r²SCAN gives tetragonal CoIr₄ (I4/m) (remark: the magnetic order is undecided) a maximum on-site magnetic moment of 1.97 μB, a saturation magnetic polarisation Js of 0.00 T, an absolute DOS spin polarization at EF of 0.00 % and a FM stabilisation energy against the most favourable competing order of -3 meV per magnetic atom.

r²SCAN predicts that cubic Re₂TiW (Fm-3m) has a bulk modulus K of 304 GPa.

r²SCAN predicts that monoclinic F₇InSr₂ (P2₁/c) has a total magnetic moment per atom of 0.00 Bohr magnetons per atom.

HSE predicts that triclinic Ga₃N₅Sr₃ (P-1) has a computed minimum direct band gap of 2.56 eV and a computed band gap including spin-orbit coupling of 2.56 eV.

r²SCAN+rVV10 predicts that triclinic I₄InLiO₁₂ (P-1) has a total magnetic moment per atom of 0.00 Bohr magnetons per atom.

In the lab, Ba2NdNbO6 (C2/m) shows a volume of 15.69 Å³/atom (diffraction). r²SCAN gives Ba2NdNbO6 (C2/m) a volume per atom of 15.9 Å³/atom.

r²SCAN+rVV10, without spin-orbit coupling, averaged at 300 K, over all directions gives monoclinic S₄TeTl₂ (P2₁/c) an average effective mass of holes of 1.29 m₀.

r²SCAN gives tetragonal AlGa₃Mn₃Ni₉ (P4/mmm) a bulk modulus K of 174 GPa.

r²SCAN gives orthorhombic AlIrZr (Amm2) (remark: 35% if the elements aren't told apart) an area fraction of the dominant facet family in the Wulff shape of 19 %.

r²SCAN+rVV10 predicts that Cu2TeCl2 (P-1) has a shear modulus G of 14 GPa and an E-modulus of 37 GPa.

HSE predicts that monoclinic Cu₃Ga₃Se₂Te₄ (C2) has a computed minimum direct band gap of 1.31 eV.

r²SCAN predicts that orthorhombic S₃Sc₄ (Cmcm) has a density of 3.55 g/cm³, a signed distance to the hull of all other phases (positive above) of 102 meV atom⁻¹, a cohesive energy per atom of 5.29 eV atom⁻¹ and a DOS at EF of 0.47 per eV per atom.